Simulation summary

## Hg$_{2}$GeTe$_{4}$ [#82], temperature: 600, bands: hse06, carriers: holes, doping: 19
AMSET without the carriers' screening of phonons (r2SCAN's bands fitted to HSE06's, with spin-orbit coupling) results
Seebeck coefficient with 10¹⁹ holes per cm³ at 600 K by AMSET: 318 μV/K
peak power factor with holes at 600 K by AMSET: 12.8 μW/(cm K²)
peak power factor with holes at 600 K by AMSET along the best axis: 13.2 μW/(cm K²)
ratio of the best axis's peak power factor with holes at 600 K by AMSET to the worst axis's at that doping: 1.1
peak figure of merit with holes at 600 K for an assumed lattice: 0.48

## Fr$_{2}$GeO$_{3}$ [#64]
GGA-PBEsol results
volume: 22.8 Å³ per atom

## CdSbAs [#24], temperature: 600, bands: hse06, carriers: holes, doping: 19
AMSET without the carriers' screening of phonons (r2SCAN's bands fitted to HSE06's, with spin-orbit coupling) results
mobility of holes at 600 K by AMSET: 85 cm²/(V s)
mobility of holes at 600 K by AMSET along the second-best axis: 114 cm²/(V s)
share of polar phonons in the pure crystal's scattering of holes at 600 K: 98 %
rate at which polar phonons scatter holes in the pure crystal at 600 K: 64.4 per ps
mobility with 10¹⁹ holes per cm³ at 600 K by AMSET: 72 cm²/(V s)
conductivity with 10¹⁹ holes per cm³ at 600 K by AMSET: 116 S/cm

## paraelectric LiNbO3 [R-3c], (11-26) surface
r²SCAN results
remark: perhaps lowered by a distortion
surface energy: 1.06 J/m²

## BiSr$_{3}$F$_{4}$ [#123]
r²SCAN results
density: 5.43 g/cm³
energy above competing phases: -1 meV/atom
cohesive energy: 4.83 eV/atom
states at Fermi level: 0.09 per eV per atom

## Be$_{2}$GeS$_{4}$ [#121]
r2SCANh results
energy of formation: -0.85 eV per atom

## Bi$_{3}$Ba$_{4}$KO [#140]
r²SCAN results
volume: 38.4 Å³ per atom
observed: volume = 37.22 Å³/atom (293 K, diffraction)

## lithium superoxide (LiO$_{2}$) [#166]
r2SCAN, harmonic results
top of the phonon spectrum by r2SCAN: 1283 cm⁻¹
lowest phonon among the waves that double the cell (negative if imaginary) by r2SCAN: 89 cm⁻¹
ratio of the lowest phonon gap's upper edge to its lower (1 if there is no gap) by r2SCAN: 2.22
harmonic heat capacity per volume at 298 K by r2SCAN: 3.55 MJ/(m³·K)

## Pd$_{3}$Ni$_{2}$ [#83]
r²SCAN results
net moment: 0.56 μB per atom

## Ga$_{3}$Co$_{20}$B$_{6}$ [#225]
r²SCAN results
shear modulus: 82 GPa
Young's modulus: 218 GPa

## MoNb$_{2}$Se [#129], spin-orbit: if heavy
isotropic Eliashberg theory in r2SCAN results
superconducting temperature by isotropic Eliashberg theory in r2SCAN, with any correction for spin-orbit coupling: 8.2 K

## scandium dioxide (ScO$_{2}$) [#12]
r²SCAN results
volume: 10.5 Å³ per atom

## potassium niobium oxide (KNbO$_{3}$) [#9]
r²SCAN results
static permittivity: 68.6
observed: KNbO3 (perovskite, Amm2): static permittivity = 700 (298 K)

## CrYGeO$_{5}$ [#55]
r2SCAN+U results
free path beyond which half of the heat is carried at 600 K by the Boltzmann equation in r2SCAN+U: 20.8 nm
share of the heat-carrying phonons' scattering that is by four-phonon collisions at 600 K by the Boltzmann equation in r2SCAN+U: 9.0 %

## InY$_{2}$N$_{3}$ [#71]
r²SCAN results
volume: 14.0 Å³ per atom

## InGeP [#31]
r2SCAN+rVV10 results
shear modulus: 39 GPa
Young's modulus: 100 GPa

## K5InS4 [Pbca], (210) surface
r2SCAN+rVV10 results
surface energy: 0.35 J/m²

## Rb6PdGe4Cl24 [Cm]
r2SCAN+rVV10 results
volume: 28.5 Å³ per atom

## NbSbO$_{5}$ [#74]
HSE results
computed least direct gap: 3.79 eV
computed band gap with spin-orbit coupling: 3.53 eV
density: 5.16 g/cm³
energy above competing phases: 19 meV/atom

## silicon ditelluride (SiTe$_{2}$) [#43], temperature: 900, bands: hse06, carriers: electrons, doping: 19
perturbation theory (r2SCAN) results
electronic permittivity, as AMSET was given it: 6.9

## ZnGa5Al6Nb3O24 [Cm]
r²SCAN results
density: 4.84 g/cm³
energy above competing phases: 44 meV/atom
cohesive energy: 5.89 eV/atom

## GeIr3Te2 [P-3m1]
r2SCAN+D4 results
computed band gap: 0.00 eV

## SnTiBiTlO$_{6}$ [#160]
r²SCAN results
bulk modulus: 103 GPa

## AlInCu$_{2}$Se$_{4}$ [#82]
r²SCAN results
bulk modulus: 66 GPa